Computed values

DFT-HSE06 run on Al2LaLuO6 in P-3m1 finished: calculated band gap = 4.95 eV
PBE+SOC run on ordered Cd0.5Zn0.5S in P3m1, +2% uniaxial strain along [0001] finished: calculated band gap = 1.31 eV
DFT-PBE run on CsNbO6W in Imma finished: calculated band gap = 2.85 eV; vs expt.: CsNbO6W (alloy, Fd-3m): band gap 3.5 eV (diffuse reflectance)
DFT-HSE06 run on ordered Cd0.75Hg0.25S in Cm finished: calculated band gap = 1.46 eV